Calculated properties

Ba2LaTaO6 (#148)
functional: GW (G₀W₀@PBE)
calculated band gap: 5.05 eV

Ti2Ni (#140)
functional: LDA
volume: 13.9 Å³ per atom
expt.: Ti2Ni (Fd-3m): volume = 15.11 Å³/atom (diffraction)